First-principles data

Task: estimate the OFR2 result for RhV3Ta2 (R-3m).
Answer: mean atomic volume 14.8 A^3/atom

Task: estimate the DFT-r2SCAN result for CuMg3O4 (Cmmm).
Answer: mean atomic volume 9.4 A^3/atom

Q: What does DFT-r2SCAN give for Pt2NbLi (P4/mmm)?
A: The density of states within about 0.2 eV of the Fermi energy is 0.587 states/eV per atom, the Fermi-surface average of v_F is 5.684 10⁵ m/s, the Hill shear modulus is 77.76 GPa, the Young's modulus (Voigt–Reuss–Hill average) is 198.1 GPa, the elastic stiffness coefficient c11 is 276.9 GPa and the elastic stiffness coefficient c12 is 102.8 GPa.

Task: estimate the rev-vdW-DF2 result for H2GaCl5 (P1).
Answer: electron effective mass 0.81 m₀

Q: What does DFT-PBEsol give for PbNb3C (Cmcm) (constrained to the Nb3SnC lattice)?
A: The calculated E_gap is 0.00 eV.

Q: What does r²SCAN+D3(BJ)-ATM give for Y6In3O2 (I4/mmm) (+2.4% biaxial strain in the (001) plane)?
A: The density of states within about 0.4 eV of the Fermi energy is 0.423 states/eV per atom, the total energy per atom referenced to zero strain is 10.36 meV/atom and the average of the two in-plane principal stresses (tension taken as positive) is 2.912 GPa.

Q: What does DFT-HSE06 give for ZnPd6Ta (P4/mmm) (under 3 GPa pressure)?
A: The calculated E_gap is 0.00 eV.

Task: estimate the DFT-PBEsol result for MgHgS2 (Pmc21).
Answer: transverse acoustic velocity v_T in polycrystalline form 1.805 km/s and elastic Debye temperature θ_D 210.3 K

Q: What does DFT-r2SCAN give for ordered InP0.875Sb0.125 (P-4m2) (constrained to the In8As7Sb lattice)?
A: The elastic stiffness coefficient c33 is 69.95 GPa, the elastic stiffness coefficient c44 is 37.97 GPa, the Hill-averaged Poisson ratio is 0.204, the v_L (polycrystal) is 4.285 km/s, the transverse acoustic velocity v_T in polycrystalline form is 2.612 km/s and the elastic Debye temperature θ_D is 278.6 K.

Task: estimate the DFT (LDA) result for CoScBaO6 (P312).
Answer: total magnetic moment per atom 0.44 μB per atom

Q: What does DFT-r2SCAN give for Co3Y (R-3m)?
A: The unit-cell parameter a is 5.033 angstrom, the length of lattice vector c is 24.04 angstrom, the mass density is 7.530 g/cm3 and the ⟨d_NN⟩ is 2.501 angstrom.
In experiments on it, a = 5.02, c = 24.4 Å (diffraction).

Q: What does DFT-r2SCAN give for PtFe2Ti3 (P4/mmm)?
A: The density of states within about 0.2 eV of the Fermi energy is 0.589 states/eV per atom, the Hill shear modulus is 87.98 GPa, the Young's modulus (Voigt–Reuss–Hill average) is 230.9 GPa, the elastic stiffness coefficient c11 is 385.2 GPa, the elastic stiffness coefficient c12 is 83.31 GPa and the elastic stiffness coefficient c13 is 141.7 GPa.

Task: estimate the DFT-r2SCAN result for GaFeCr2N (P4/mmm) (remark: doubtful).
Answer: ΔE_f -0.17 eV/atom

Q: What does TM give for ordered Hg0.5Mg0.5Se (Cmc2_1)?
A: The direction-averaged hole mass m_h (harmonic mean) is 0.565 m₀.

Task: estimate the DFT-r2SCAN result for WRe2S2Se2Te2 (P3m1) (remark: doubtful: it includes the strain energy of another functional's geometry).
Answer: ΔE_f -0.23 eV/atom

Q: What does rev-vdW-DF2 give for 1T-NbS2 (P-3m1)?
A: The mean atomic volume is 18.9 A^3/atom.

Q: What does OFR2 give for ZrCaN2 (I-42d)?
A: The mean atomic volume is 16.3 A^3/atom.

Q: What does r²SCAN+D3(BJ)-ATM give for alpha-CF4?
A: The calculated smallest valence-to-conduction band gap at the same k-point is 10.52 eV.

Task: estimate the DFT-r2SCAN result for Al2Co3Se6 (R3).
Answer: ΔE_f -0.59 eV/atom

Task: estimate the OFR2 result for BiInCuNi3 (P-6m2).
Answer: density of states within about 0.2 eV of the Fermi energy 0.494 states/eV per atom

Q: What does DFT-HSE06 give for HNiOF (R3m) (spins tetrahedral)?
A: The total magnetic moment per atom is 0.00 μB per atom.

Q: What does DFT-r2SCAN give for ZnGeO3 ilmenite ([1-100], [0001] shear strain component = +4.5%)?
A: The electron effective mass is 0.25 m₀.

Q: What does MACE-MPA-0 (machine-learned potential) give for Pd9Fe2Mg (I4/mmm) (I4/mmm chemical order, 67% hetero-pairs)?
A: The ΔE_f is -0.23 eV/atom.

Q: What does DFT-r2SCAN give for RuKO3 (Pm-3m)?
A: The density of states within about 0.4 eV of the Fermi energy is 0.730 states/eV per atom.